{"formula": "hafnium iridium silicide Hf₂IrSi₂", "sg": "Immm, No. 71", "xc": "PET-MAD-S 1.6 (machine-learned potential)", "bulk modulus [GPa]": 157}
{"formula": "zinc arsenide ZnAs₂", "sg": "I4₁22, No. 98", "case": "neutral H at an interstitial site, 24-site supercell, μ_Zn at the Zn-rich limit", "xc": "hybrid DFT (HSE06)", "remark": "doubtful: it includes the strain energy of another functional's geometry", "defect formation energy [eV]": 1.52}
{"formula": "wurtz-stannite MgCu₂SiSe₄", "xc": "HISS", "theoretical widest gap near the Fermi level [eV]": 2.714, "theoretical gap between filled and empty levels [eV]": 2.714}
{"formula": "Ca-Y-Cu-Ga compound CaYCu₂Ga₄", "sg": "Amm2, No. 38", "case": "(1 1 0)-oriented surface, d_slab = 7.1 Å", "xc": "DFT-LDA", "work function [eV]": 3.07}
{"formula": "AgBSe₂", "case": "Ga incorporated on the B sublattice in a sheet, 1 of 8 replaced", "xc": "DFT (r2SCAN)", "remark": "doubtful", "ionization energy [eV]": 5.74}
{"formula": "gallium nitride GaN", "xc": "DFT (PBEsol)", "volume [Å³/atom]": 11.4, "experimental value": "volume = 11.52 Å³/atom (diffraction)"}
{"formula": "Ti-Co-Al compound Ti₃Co₅Al₂", "sg": "P4/mmm, No. 123", "case": "(1 1 0)-oriented surface, d_slab = 4.1 Å", "xc": "DFT (r2SCAN)", "remark": "doubtful", "mean distance to the nearest neighbour [Å]": 2.412, "distance between the film's outermost nuclei [Å]": 2.394, "shortest distance between two atoms [Å]": 2.379}
{"formula": "platinum palladium indium germanide PtPd₄InGe", "sg": "P4/mmm, No. 123", "case": "neutral Pd-on-Ge antisite defect, 28-atom host supercell, chemical potentials taken from the elemental phases", "xc": "DFT (r2SCAN)", "defect formation energy [eV]": 3.49}
{"formula": "Ba3ZnInGe2", "sg": "C2/c", "xc": "DFT-LDA", "remark": "doubtful: it includes the strain energy of another functional's geometry", "energy of mixing from Ba3Zn2Ge2 and Ba3In2Ge2 in the Immm structure [meV/atom]": 5.428}
{"formula": "titanium hafnium tantalum selenide TiHf₂TaSe₈", "sg": "P2/m, No. 10", "case": "Cl incorporated on the Se sublattice (site 2 of 4), 1 of 16 replaced", "xc": "rVV10", "remark": "doubtful: a reported test of magnetic order or of stability may not show what is said of it", "density of states within about 0.4 eV of the Fermi level [states/eV per atom]": 0.367}
{"formula": "barium palladium zinc antimonide BaPdZnSb₂", "sg": "Cmme, No. 67", "case": "P incorporated on the Sb sublattice (4-fold site), 1 of 12 replaced", "xc": "r2SCAN+rVV10", "density of states within about 0.4 eV of the Fermi level [states/eV per atom]": 0.279}
{"formula": "zirconium iridium arsenide ZrIrAs", "sg": "Imm2, No. 44", "case": "(1 0 0)-oriented surface, d_slab = 6.2 Å", "xc": "DFT (r2SCAN)", "density of states within about 0.2 eV of the Fermi level [states/eV per atom]": 0.421}
{"formula": "Mn2FeTaO6", "sg": "R3", "xc": "DFT (PBEsol)", "largest spin moment on one atom [μB]": 4.016}
{"formula": "Ti3Ni", "sg": "Pm-3n", "case": "Zn substituting for Ni, 1 in 8", "xc": "rev-vdW-DF2", "density of states within about 0.4 eV of the Fermi level [states/eV per atom]": 1.338}
{"formula": "tantalum tungsten molybdenum oxide Ta₂WMoO₁₁", "sg": "R3m, No. 160", "case": "sheet, 1L", "xc": "DFT-LDA", "remark": "doubtful", "ionization energy [eV]": 9.17}
{"formula": "Sc-Rh-Zn-Ga compound Sc₂Rh₄ZnGa", "sg": "P4/mmm, No. 123", "xc": "MS-B86bl", "density of states within about 0.4 eV of the Fermi level [states/eV per atom]": 0.322}